Calculated properties

Compound  Space group  System  Theory  Remark  Volume [Å^3/atom]  expt.
4H-SiC  P63mc  +3.6% biaxial strain in the (0001) plane  PET-OMAD-S (machine-learned potential)  -  11.0  unstrained SiC (51-layer polytype, R3m): volume 10.34 Å³/atom (diffraction)
ordered Cd0.5Zn0.5O  P-4m2  biaxially strained by -0.5% in the (100) plane  PET-MAD-S 1.6 (machine-learned potential)  -  13.8  -
WNiO4  Cmmm  spin polarization neglected  optB88-vdW  -  10.5  WNiO4 (P2/c): volume 10.65 Å³/atom (diffraction)
HfSi2  Immm  -  MACE-MPA-0 (machine-learned potential)  doubtful: it relaxed to a cell whose proportions differ from the given one's by over 8%  16.1  HfSi2 (Cmcm): volume 16.23 Å³/atom (diffraction)
Al2In2N3As  Cm  +1.2% uniaxial deformation along [010]  PET-OMAD-S (machine-learned potential)  -  15.3  -
RuMnVTi  P4mm  -  PET-OMat-S (machine-learned potential)  -  13.3  -
Al2InAsSb2  Cm  -  r2SCAN+SOC  -  28.8  -
Al4FeHgSe8  F-43m  -  GGA-PBEsol  -  21.7  -
SnSi2  P6/mmm  -  GFN1-xTB (tight binding)  doubtful: it relaxed to a cell whose proportions differ from the given one's by over 8%  17.1  -
Cu2AuAsSe3S  Cm  -1.5% uniaxial deformation along [001]  GGA-PBE  -  22.6  -
ordered Na0.8Li0.2F  I4/mmm  biaxially strained by +2% in the (001) plane  r²SCAN  -  11.8  -
NiPS3  C2/m  +2% uniaxial deformation along [100]  vdW-DF-cx  not the ground state; doubtful  18.0  -
BaPbZr2O6  I-42m  -  MACE-MPA-0 (machine-learned potential)  -  15.0  -
ordered ZnSe0.5Te0.5  P3m1  at a pressure of 8 GPa  GGA-PBEsol  -  22.5  -
ordered GaTe0.25Se0.5S0.25  Cm  biaxially strained by -1.2% in the (001) plane  DFT-LDA  -  21.7  -
Ba2LaNbO6  Fm-3m  -  SevenNet-l3i5 (machine-learned potential)  -  16.9  Ba2LaNbO6 (C2/m): volume 15.61 Å³/atom (300 K, diffraction)
MgSrF4  Cmc21  -  SevenNet-0 (machine-learned potential)  -  13.9  MgSrF4 (P21): volume 13.31 Å³/atom (298 K, diffraction)
ZnMg2O3  P-3m1  +0.8% uniaxial deformation along [0001]  PET-OMat-S+D3(BJ) (machine-learned potential)  -  9.6  -
TaWCN  Pmm2  -  GGA-PBEsol  -  10.5  -
BiTl3F6  Fm-3m  -  SevenNet-0 (machine-learned potential)  -  23.7  -
CoRu5Mo2  Amm2  biaxially strained by +1% in the (010) plane  GGA-PBE  -  14.0  -
AlH3  R-3c  at a pressure of 1.5 GPa  WC  -  7.7  AlH3 (Pnnm) at ambient pressure: volume 9.52 Å³/atom (293 K, diffraction)
ordered In0.75Al0.25P0.75Sb0.25  Amm2  -  DFT-LDA  -  20.7  -
Mn2YBaO5  P4/mmm  -  PET-OMat-S (machine-learned potential)  not the ground state  13.7  Mn2YBaO5 (P4/nmm): volume 13.08 Å³/atom (diffraction)